First-principles data

When a neutral As monovacancy (site 1 of 7) in monoclinic In4GaAl2As7 (space group Cm, No. 8) (42-atom supercell) is calculated with HSE06 hybrid DFT, the calculated widest gap near the Fermi level is 0.694 eV and the calculated gap between filled and empty levels is 0.000 eV.
We ran vdW-DF3-opt1 on tetragonal ZrRhAu (space group I4mm, No. 107) and found that its density of states within about 0.4 eV of the Fermi level is 0.590 states/eV per atom.
We ran DFT (PBEsol) on a neutral Na-on-Tl antisite (next to 4 K, 2 Na and 6 Tl) in K8Na3Tl13 (space group R-3m) (24-atom cell) and found that its density of states within about 0.4 eV of the Fermi level is 0.428 states/eV per atom.
We ran r2SCAN meta-GGA on the (010) surface plane of orthorhombic Mn2B (space group Fddd, No. 70) (5.3 Å thin film) (remark: doubtful: the reference from which the result counts may be unsound) and found that its surface energy is 2.10 J/m2.
When a neutral Ga-on-As antisite (site 1 of 4) in GaAl7P4As4 (space group P1) (32-atom cell) is calculated with r2SCAN meta-GGA (remark: doubtful: the moment doesn't fit the electron count, so bands are partly filled on this k-mesh), the net spin moment of the cell is 1.164 μB and the largest spin moment on one atom is 0.169 μB.
We ran r2SCAN meta-GGA on a film with its surfaces parallel to the (110) planes of Ni4Zn (parent-cubic {210} orientation, thickness of about 12 Å, with replacement of the outermost nickel by copper) (remark: doubtful) and found that its work function is 4.40 eV.
We ran DFT (PBEsol) on a Bi dopant on a Hf site (site 2 of 4) in rhombohedral Hf4Ti3C2N5 (space group R3m, No. 160) (25% Bi-doped) and found that its density of states within about 0.4 eV of the Fermi level is 0.258 states/eV per atom.
When rhombohedral Cd3ZnS3Te (space group R3m, No. 160) is calculated with DFT (PBEsol), the calculated smallest direct gap is 0.724 eV.
We ran r2SCAN meta-GGA on monoclinic Mn3FeBC3 (space group Pm, No. 6) and found that its density is 6.352 g/cm³, its mean distance to the nearest neighbour is 1.870 Å, its lattice constant a is 4.021 Å, its lattice constant b is 2.812 Å, its lattice constant c is 6.342 Å and its β of the conventional cell is 102.8 °.
We ran r2SCAN meta-GGA on an isolated sheet of monoclinic SnTiNb2S8 (space group Cm, No. 8) (1L nanosheet) and found that its work function is 5.92 eV.
We ran r2SCAN+SOC on a Pt dopant on a Hf site in tetragonal Hf2Si (space group I4/mcm, No. 140) (1 of 16 replaced) (remark: doubtful: it includes the strain energy of another functional's geometry) and found that its substitution energy is 0.84 eV.
When a Lu dopant on a Ba site in tetragonal BaCaNi2Si2 (space group P4mm, No. 99) (1 of 4 replaced) is calculated with DFT (PBEsol), the density of states within about 0.4 eV of the Fermi level is 0.713 states/eV per atom.
When hexagonal NiCl2 (space group P6_3mc, No. 186) is calculated with rVV10, the mean electron mass is 1.24 m_e.
We ran r2SCAN+D3(BJ) on monoclinic ordered Hf0.8Zr0.2Se2 (space group C2/m, No. 12) and found that its lattice constant a is 6.498 Å, its lattice constant b is 18.76 Å, its lattice constant c is 6.194 Å, its density is 7.015 g/cm³, its mean distance to the nearest neighbour is 2.663 Å and its β of the conventional cell is 90.01 °.
When a neutral Ge monovacancy (site 1 of 3) in orthorhombic Ti3Nb3Ge4 (space group Amm2, No. 38) (40-atom supercell) is calculated with HSE06 hybrid DFT, the density of states within about 0.4 eV of the Fermi level is 0.360 states/eV per atom.
We ran DFT (PBEsol) on a film with its surfaces parallel to the (110) planes of MnRhTe (around 11 Å in thickness, indices relative to the ordered structure's axes, outermost Mn exchanged for Fe) and found that its density of states within about 0.2 eV of the Fermi level is 0.745 states/eV per atom, its spin polarisation near the Fermi level is 3.58 % and its largest spin moment on one atom is 3.845 μB.
We ran WC on trigonal Ba2SH2 (space group P-3m1, No. 164) and found that its hole mass (harmonic mean over directions) is 0.664 m_e.
We ran r2SCAN+rVV10+SOC on the (010) surface plane of beta-AgGaO2 (7.1 Å thin film) and found that its calculated smallest direct gap is 1.080 eV. Experiment gives bulk AgGaO2 (Pna21) a band gap of 2.2 eV (powder).
When a neutral Sb monovacancy (site 1 of 7) in rhombohedral InAl6Sb7 (space group R3m, No. 160) (42-atom supercell, referenced to the pure elements) is calculated with DFT (PBEsol), the defect formation energy is 3.33 eV.
We ran rVV10 on tetragonal HfTaTe (space group P4/nmm, No. 129) (remark: doubtful) and found that its density of states within about 0.4 eV of the Fermi level is 0.659 states/eV per atom.
When orthorhombic Pd2Co2Ni2Si3 (space group Amm2, No. 38) is calculated with DFT (PBEsol), the energy of formation is -0.57 eV/atom.
We ran mTASK on neutral antisite Sc on the Sr sublattice (site 2 of 2) in tetragonal Sr3ScIn12 (space group P4/mmm, No. 123) (32-atom supercell) and found that its density of states within about 0.4 eV of the Fermi level is 0.444 states/eV per atom.
We ran r2SCAN+SOC on a Rb dopant on a Cs site in trigonal CsCaInBr6 (space group P312, No. 149) (1 of 6 replaced) and found that its substitution energy is 0.18 eV.
When an As dopant on a Sb site in rhombohedral SrCdSbBr (space group R-3m, No. 166) (1 of 8 replaced) is calculated with HSE06+D3(BJ) (remark: doubtful), the calculated widest gap near the Fermi level is 1.017 eV.